Crystal  Symmetry  System  Functional  Remark  Result  measured
trigonal PtZn2  P-3m1  -  vdW-DF3-opt1  -  lowest Γ-point phonon frequency excluding acoustic modes (imaginary reported as negative) 83.30 cm-1  -
tetragonal MgPt2Al  I4/mmm  -  PBEsol  -  bulk modulus B 173 GPa  -
trigonal ScTlGeBr6  P312  -  LDA  -  cell volume per atom 30.7 Å³ per atom  -
triclinic AgSnI3  P1  -  PBEsol  doubtful  mean nearest-neighbour distance 2.884 angstrom; unit-cell edge length a 4.384 angstrom; b lattice parameter 6.381 angstrom; unit-cell parameter c 7.306 angstrom  -
2H-YCuO2  P63/mmc  -  r2SCAN  -  unit-cell edge length a 3.531 angstrom; unit-cell parameter c 11.37 angstrom; ρ 4.991 g/cm³; mean nearest-neighbour distance 1.933 angstrom; smallest first-neighbour distance of oxygen 1.816 angstrom; longest O–X distance (X = first-shell neighbor) 1.816 angstrom  a = 3.522, c = 11.42 Å (powder)
Hf2WNi  P4/mmm  -  LAK  -  theoretical bandgap 0.00 eV  -
TiCu3  Pmmn  -1% uniaxial strain along [010]  PBEsol  -  theoretical bandgap 0.00 eV  -
rhombohedral Bi3SbSe2Te4  R3m  uniaxial [1-100] strain of -0.75%  GFN1-xTB (tight binding)  -  cell volume per atom 28.6 Å³ per atom  -